Calculated properties

| Formula | Space group | System | experiment | Functional | Remark | Result |
|---|---|---|---|---|---|---|
| Sn5S3Se7 | Cm | - | - | PBE+D3(BJ) | - | average volume per atom 24.7 Å^3/atom |
| HfSnSeS3 | - | sheet, ε = +2% along the shortest lattice translation, zero transverse strain | - | PBE | - | electron affinity (EA) 6.44 eV |
| Fe4Co | Fmmm | -1% [010] uniaxial strain | - | MEAM (force field) | - | strain energy per atom 0.797 meV per atom; uniaxial stress (+ tensile, − compressive) -2.173 GPa |
| SrNi2In3 | P6/mmm | - | - | PBE | - | net magnetic moment μ 0.00 μB per atom |
| Hf3Co4Ni2Si6 | F222 | +0.5% biaxial strain in the (001) plane | - | PBEsol | - | distance from Si to its farthest first-shell neighbor 2.321 angstrom; out-of-plane strain ε⊥ for the (001) orientation -0.359 % |
| HfSnSi2O8 | I-4m2 | [100], [001] shear strain component = +4.5% | - | r²SCAN | - | computed direct gap Eg,dir 3.300 eV |
| Ca2In | Pnma | +2% (001) biaxial strain | - | PW91 | - | mean density of states in a window of roughly ±0.4 eV centred on EF 0.793 states/eV per atom |
| EuAl2Si2 | P-3m1 | - | - | LDA | - | largest on-site spin moment 6.985 μB |
| SnSi5Ge5C | Pm | - | - | r²SCAN | - | average volume per atom 20.4 Å^3/atom |
| Ca3Ru2NiO9 | Cmcm | - | - | PBE+U | - | net magnetic moment μ 0.00 μB per atom |
| In | I4/mmm | - | density = 7.362 g/cm³ (printed as specific gravity) | PBEsol | - | density 7.468 g cm⁻³; average nearest-neighbor distance 3.213 angstrom; average In-site bond length (8 nearest neighbors) 3.213 angstrom |
| TaNbW5Mo | R3m | - | - | r2SCAN+rVV10 | doubtful: it includes the strain energy of another functional's geometry | formation energy -0.05 eV/atom |
| B2 KI | - | - | KI (Fm-3m): volume = 43.78 Å³/atom (diffraction) | PW91 | - | average volume per atom 40.6 Å^3/atom |
| BaSrRu2O6 | Imm2 | - | - | AM05 | - | average volume per atom 12.4 Å^3/atom |
| Al3PN2 | Cmc21 | - | - | PBEsol | without LO-TO splitting | top zone-centre optical mode 675 1/cm |
| 2H-CuAlO2 | - | -1.2% (0001) biaxial strain | - | GW (G0W0@PBE) | - | computed band gap 2.95 eV |
| LiIrAu | Imma | -1.2% [100] uniaxial strain | - | PBEsol | - | average volume per atom 17.1 Å^3/atom |
| BaPb2Zr3O9 | Amm2 | +1% [100] uniaxial strain | - | HSE06@PBE | - | computed direct gap Eg,dir 4.464 eV |
| L12 Ni3Fe | Pm-3m | -1% (001) biaxial strain | unstrained Ni3Fe (Pm-3m): volume = 11.14 Å³/atom (diffraction) | rev-vdW-DF2 | - | average volume per atom 10.8 Å^3/atom |
| CrWN2 | Pmm2 | -1% uniaxial strain along [010] | - | revPBE | - | mean density of states in a window of roughly ±0.2 eV centred on EF 0.612 states/eV per atom; mean magnitude of the group velocity on the Fermi surface 3.404 10⁵ m/s |
| MgCoO2 | P3m1 | - | - | rigid-ion Morse (force field) | not the ground state | average volume per atom 12.0 Å^3/atom |
| SnSi7 | P-4m2 | - | - | r²SCAN | - | bulk modulus B0 88 GPa |
| NbTi3O8 | C2/m | +2.4% (001) biaxial strain | - | PBE | - | lattice parameter a 9.638 angstrom; length of lattice vector b 6.128 angstrom; unit-cell edge length c 4.571 angstrom; density 4.483 g cm⁻³; average nearest-neighbor distance 2.004 angstrom; minimum first-shell coordination distance d_min of Nb 2.011 angstrom |
| LuTaO4 | Cmmm | - | - | PBEsol | - | bulk modulus B0 195 GPa |